Computed values

r²SCAN+rVV10 shifted to the HSE06 gap run on AgCd2GaTe4 (I-42m) finished: calculated absorption onset energy minus bandgap = 0.10 eV, threshold energy for direct absorption of 10 per micrometer = 2.46 eV, direct-transition absorption coefficient α(589 nm) = 5.6 per μm, ideal solar cell efficiency for a 0.5 μm thick absorber with direct absorption only = 29.6 %
DFT (r2SCAN) run on Mg5Ag5Zn2 (R-3m, no. 166) finished: spectral reflectance R(λ) at 450 nm = 71 %, spectral reflectance R(λ) at 550 nm = 61 %, spectral reflectance R(λ) at 633 nm = 71 %, spectral reflectance R(λ) at 650 nm = 75 %
r²SCAN+U run on NaPbMoF6 (P-31c, no. 163) finished: magnetic moment at the Mo site = 1.76 μB
DFT (r2SCAN) run on D022 VAl3 (I4/mmm) finished: shear modulus G = 111 GPa, E = 260 GPa, lateral contraction ratio ν = 0.17, density ρ = 3.79 g/cm3, bulk modulus under hydrostatic loading = 132 GPa, universal anisotropy index A^U = 0.30
DFT (r2SCAN) run on La6CoSn2S14 (P3, no. 143) finished: calculated bandgap = 1.40 eV
r²SCAN+U run on CoAs2Te2O10 (P-1) finished: effective hole mass along a direction 19° from the a axis = 8.0 m₀, hole effective mass m_h* at 13° to the [1−1−1] axis = 11 m₀, hole effective mass m_h* at 14° to the [01−1] axis = 29 m₀
DFT (r2SCAN) run on Ba4Sr3Ca (C2/m) finished: density of electronic states at ε_F = 0.47 per eV per atom
r²SCAN+U+rVV10 run on TaVI6 (P-31m) finished: d_NN(Ta–I) = 2.79 Å, d_NN(V–I) = 2.83 Å
DFT (r2SCAN) run on Co4Al13 (C2/m) finished: E_form = -0.30 eV/atom
GW (G₀W₀@r²SCAN) run on cubic silver metaniobate finished: calculated smallest direct band-gap energy E_g,dir = 3.14 eV, quasiparticle weight at the valence band maximum = 0.73, Z factor at the conduction band edge = 0.78, calculated SOC-corrected band gap = 2.68 eV, calculated minimum direct band gap with spin-orbit coupling = 3.02 eV [experiment: AgNbO3 (Pbcm): band gap = 2.8 eV (polycrystal, UV-vis absorption); AgNbO3 (phase not stated): band gap = 2.7 eV]
DFT (r2SCAN) run on Pd3Cu13 (Amm2, no. 38) finished: density of electronic states at ε_F = 0.29 per eV per atom
DFT (r2SCAN) run on La6Co2Sn (C2/m, no. 12) finished: N(E_F) including spin-orbit coupling = 0.74 per eV per atom
DFT (r2SCAN) run on ScMgGa4 (Immm, no. 71) finished: λ at the reflectance dip = 700 nm, R_min at the reflectivity dip = 63 %
r²SCAN+rVV10 run on Gd2AlSiI2 (P3m1, no. 156) finished: principal component of the electric field gradient at the aluminum site = -1.42 ×10²¹ V/m², η of the EFG at Al = 0.04, modulus of the aluminum nuclear quadrupole coupling e²Qq/h = 5.04 MHz, highest nuclear quadrupole resonance frequency of aluminum = 1.51 MHz, principal component of the electric field gradient at the silicon site = -0.78 ×10²¹ V/m², η of the EFG at Si = 0.03
DFT (r2SCAN) run on Na2Hg2IrO6 (C2/m, no. 12) finished: V/N = 15.3 Å3/atom
DFT (r2SCAN) run on Pt2Te (C2/m, no. 12) finished: density of electronic states at ε_F = 0.43 per eV per atom
r²SCAN+rVV10 run on Mn2CrTe4 (Imma, no. 74) finished: μ_0M = 0.78 T, spin polarisation at the Fermi level = 100 %
r²SCAN+U run on CoRhTeO6 (P-31c, no. 163) finished: absolute value of the spin moment μ_S at the Co site (SOC included) = 2.68 μB, absolute value of the spin moment μ_S at the Rh site (SOC included) = 0.43 μB, total spin moment (SOC included) = 3.98 μB per formula unit
DFT (r2SCAN) run on CoNi4Al5 (P4/mmm, no. 123) finished: λ at the reflectance dip = 570 nm, R_min at the reflectivity dip = 35 %
DFT (r2SCAN) run on CrNi2Rh (P4/mmm) finished: unscreened Drude plasma energy = 5.30 eV, smallest principal Drude plasma energy ħω_p = 5.19 eV, first (lowest) plasmon energy = 23.22 eV, plasmonic figure of merit −ε′/ε″ at 633 nm = 0.03, solar absorptance of an opaque sample = 32 %, light transmittance τ_v of a 10 nm layer = 9 %
DFT (r2SCAN) run on Y6P3Se2S (C2/m, no. 12) finished: d_NN(Y–P) = 2.76 Å, d_NN(Y–S) = 2.88 Å, d_NN(Y–Se) = 2.92 Å
DFT (r2SCAN) run on YbCuBi (P63/mmc, no. 194) finished: ε_1 at 633 nm = 23, imaginary part of the relative permittivity at 633 nm = 27
r²SCAN+U run on nickel(II) selenate (Pmn21, no. 31) finished: average spin moment per Ni atom including induced moments = 2 μB
r²SCAN+SOC run on CsH2SI (Pmma, no. 51) finished: spin-splitting energy ΔE (VB) = 0.00 meV, valence-band spin-splitting strength α_v = 0.00 eV Å, spin splitting of the conduction band = 0.00 meV, CB spin-splitting coefficient α = 0.00 eV Å
DFT (r2SCAN) run on Ti3Co2Ni (P4/mmm, no. 123) finished: Ti 3d partial density of states at the Fermi level per eV per Ti atom = 1.16, Co 3d partial density of states at the Fermi level per eV per Co atom = 0.27, Ni 3d partial density of states at the Fermi level per eV per Ni atom = 0.83
DFT (r2SCAN) run on BaInIrO6 (P312, no. 149) finished: per-atom electron population of the occupied Ba(5p) states = 5.9, Ba 5p-band center vs. E_F (occupied states) = -10.88 eV, per-atom electron population of the occupied In(5s) states = 0.5, In 5s-band center vs. E_F (occupied states) = -4.88 eV, per-atom electron population of the occupied In(5p) states = 0.6, In 5p-band center vs. E_F (occupied states) = -3.78 eV
r²SCAN+rVV10 run on ZrSe2Cl12 (Fdd2, no. 43) finished: compression modulus = 13 GPa
DFT (r2SCAN) run on Sr2CrPt4Ga3 (P-4m2, no. 115) finished: N(E_F) including spin-orbit coupling = 0.45 per eV per atom
r²SCAN+rVV10 run on Fr2NaAmI6 (Fm-3m, no. 225) finished: electron effective mass m* = 2.60 m₀
DFT (r2SCAN) run on TaNb6Mo5 (Cmmm, no. 65) finished: hyperbolic bandwidth = 0.00 eV, average interband ε₂ between 800 and 2500 nm = 39
DFT (r2SCAN) run on magnesium monosulfide (R3m, no. 160) finished: mean net atomic charge of Mg from Bader analysis = 1.68 e, mean net atomic charge of S from Bader analysis = -1.68 e
DFT (r2SCAN) run on LuMn2 (Cmcm, no. 63) finished: μ_0M = 0.009 T, spin polarisation at the Fermi level = 28 %